First-principles data

formula & space group & system & functional & remark & V/N [Å³/atom] & experimental value \\
\hline
Zr$_{2}$Ta$_{3}$NbN$_{6}$ & #187 & - & SevenNet-l3i5 (machine-learned potential) & - & 11.2 & - \\
gamma-MoC & #187 & at 3 GPa & PET-OMat-S (machine-learned potential) & - & 10.3 & - \\
Sc2GaAlO6 & Cm & - & DFT (r2SCAN) & - & 11.0 & - \\
SnGe2N4 & P21/m & - & DFT (PBEsol) & - & 13.7 & - \\
MnCoNi$_{6}$ & #123 & biaxially strained by +0.8% in the (001) plane & DFT (PBEsol) & - & 10.7 & - \\
La$_{2}$NiMnS$_{6}$ & #225 & at 2.5 GPa & PET-OMat-S (machine-learned potential) & - & 18.9 & - \\
CdMnO$_{2}$ & #12 & - & PET-OMat-S (machine-learned potential) & doubtful & 12.6 & - \\
ThCr2Si2-type Co2PrSi2 & - & +1.6% isotropic strain within the (001) plane & DFT (PBE) & doubtful: the cells may be in different spin or electronic states, so their differences needn't come from the stated change & 15.7 & - \\
Ga7P6As & R3m & - & PET-MAD-S 1.6 (machine-learned potential) & - & 20.6 & - \\
HfV$_{3}$Si$_{4}$ & #25 & - & DFT (PBE) & - & 14.4 & - \\
Y2ScInN4 & Cm & -1.5% uniaxial strain along [100] & PET-OMAD-S (machine-learned potential) & - & 13.0 & - \\
rock-salt PbSe & Fm-3m & -2% biaxial strain in the (111) plane & PET-OMAD-S (machine-learned potential) & - & 28.0 & unstrained PbSe (Fm-3m): volume 28.67 Å³/atom (298 K, diffraction) \\